Computed values

SnGe3Si2N8 (space group Pm), C dopant on a N site (site 1 of 8), 12.5% C by DFT (r2SCAN) => lattice constant a 8.010 Å, lattice constant b 3.047 Å, lattice parameter c 8.226 Å, average of the 3 shortest interatomic distances from the doping site 1.960 Å, atomic volume change ΔΩ/Ω0 1.810 %
NaBaPdH3 (space group P63/mmc), Li substituting for Na, 1 in 6 by DFT (PBE) => lattice constant a 6.046 Å, lattice parameter c 6.171 Å, average of the 6 shortest interatomic distances from the doping site 2.183 Å, atomic volume change ΔΩ/Ω0 -1.833 %
InBP2 (space group P3m1) by DFT (PBE) => lattice constant a 3.653 Å, lattice parameter c 6.357 Å
YAg2 (space group I4/mmm), Sc dopant on an Y site, 1 in 9 by DFT-LDA => lattice constant a 3.615 Å, lattice parameter c 8.965 Å, average of the 10 shortest interatomic distances from the doping site 2.922 Å, atomic volume change ΔΩ/Ω0 -1.292 %
chalcopyrite AgGaSe2 (space group I-42d) by DFT (PBE) => lattice constant a 6.046 Å, lattice parameter c 11.27 Å [experiment: a = 5.985, c = 10.9 Å (chalcopyrite, 298 K)]
TiAlAs (space group Fdd2), under +2.4% of biaxial strain in the (001) plane (on the ordered crystal's own axes) by DFT (PBE) => lattice constant a 5.174 Å, lattice constant b 9.105 Å, lattice parameter c 8.489 Å
CsCaYTe3 (space group Cmcm), S dopant on a Te site (4-fold site), 1 in 18 by DFT (PBE) => lattice constant a 4.794 Å, lattice constant b 17.33 Å, lattice parameter c 12.05 Å, average of the 4 shortest interatomic distances from the doping site 2.777 Å, atomic volume change ΔΩ/Ω0 -1.521 %
MoVS4 (space group P-3m1) by PBE+D3(BJ) => lattice constant a 3.143 Å, lattice parameter c 23.64 Å
In4PN3 (space group P-43m) by DFT (PBE) => lattice constant a 5.279 Å
SrFe4Sb12 (space group Im-3) by DFT (PBE) => lattice constant a 9.217 Å [experiment: a = 9.178 Å (filled skutterudite)]
InGa3Se4 (space group P3m1), Pb substituting for In, 1 in 4 by PBE+D3(BJ) => lattice constant a 3.854 Å, lattice parameter c 16.21 Å, average of the 4 shortest interatomic distances from the doping site 2.776 Å, atomic volume change ΔΩ/Ω0 1.201 %
Cd4SeTe3 (space group P3m1) by DFT (PBE) => lattice constant a 4.612 Å, lattice parameter c 15.09 Å
LiPt2Sn (space group P63/mmc), In dopant on a Li site, 1 in 8 by DFT (PBE) => lattice constant a 4.497 Å, lattice parameter c 8.368 Å, average of the 14 shortest interatomic distances from the doping site 3.133 Å, atomic volume change ΔΩ/Ω0 1.412 %
FeCo2Pt (space group C2/m), Ni dopant on a Co site, 12.5% Ni by DFT-LDA => lattice constant a 8.323 Å, lattice constant b 2.580 Å, lattice parameter c 4.398 Å, average of the 12 shortest interatomic distances from the doping site 2.543 Å, atomic volume change ΔΩ/Ω0 -0.031 %
HfZrSe2Te2 (space group C2/m) by PBE+D3(BJ) => lattice constant a 14.23 Å, lattice constant b 3.761 Å, lattice parameter c 6.596 Å, mass density 7.121 g/cm3, avg. NN distance rNN 2.743 Å, lattice angle β of the conventional cell 115.6 degrees
W4S7Se (space group Pm), Ga dopant on a W site (site 3 of 4), 12.5% Ga by PBE+D3(BJ) => lattice constant a 5.568 Å, lattice constant b 3.216 Å, lattice parameter c 12.07 Å, average of the 6 shortest interatomic distances from the doping site 2.450 Å, atomic volume change ΔΩ/Ω0 1.762 %
rhombohedral bismuth triiodide by r²SCAN+D3(BJ) => lattice constant a 7.583 Å, lattice parameter c 20.99 Å, mass density 5.620 g/cm3, avg. NN distance rNN 3.084 Å, average interlayer spacing 6.997 Å [experiment: a = 7.498 Å (BiI3 type), density 5.778 g/cm³ (trigonal, D0_5 type)]
C54 titanium disilicide (space group Fddd) by DFT (PBE) => lattice constant a 4.812 Å, lattice constant b 8.277 Å, lattice parameter c 8.568 Å, mass density 4.050 g/cm3, avg. NN distance rNN 2.544 Å, shortest nearest-neighbor distance 2.536 Å [experiment: a = 4.8, b = 8.27, c = 8.55 Å (quoted from Rosenkranz and Frommeyer, on the paper's own axes), density 4150 kg/m³ (orthorhombic)]
Cd6S3Te2Se (space group P31m) by DFT (PBE) => lattice constant a 7.591 Å, lattice parameter c 7.176 Å
Hf2Zr2CN2 (space group R3m) by DFT (PBEsol) => lattice constant a 3.217 Å, lattice parameter c 31.75 Å
KLuS2 (space group R-3m), Sr substituting for K, 25% Sr by DFT (PBE) => lattice constant a 3.971 Å, lattice parameter c 21.35 Å, average of the 6 shortest interatomic distances from the doping site 3.065 Å, atomic volume change ΔΩ/Ω0 -3.489 %
HfSSe (space group P-3m1), I substituting for S, 1 in 8 by r²SCAN+D3(BJ) => lattice constant a 3.690 Å, lattice parameter c 12.40 Å, average of the 3 shortest interatomic distances from the doping site 2.941 Å, atomic volume change ΔΩ/Ω0 3.097 %
chalcopyrite zinc tin phosphide by DFT-LDA => lattice constant a 5.580 Å, lattice parameter c 11.20 Å, mass density 4.688 g/cm3, avg. NN distance rNN 2.381 Å, shortest nearest-neighbor distance 2.340 Å [experiment: a = 5.651 Å, density 4.53 g/cm³ (chalcopyrite, from lattice constants)]
Sc6In2CN (space group Fm-3m), Cd dopant on an In site, 1 in 8 by DFT (PBE) => lattice constant a 9.021 Å, average of the 12 shortest interatomic distances from the doping site 3.177 Å, atomic volume change ΔΩ/Ω0 0.028 %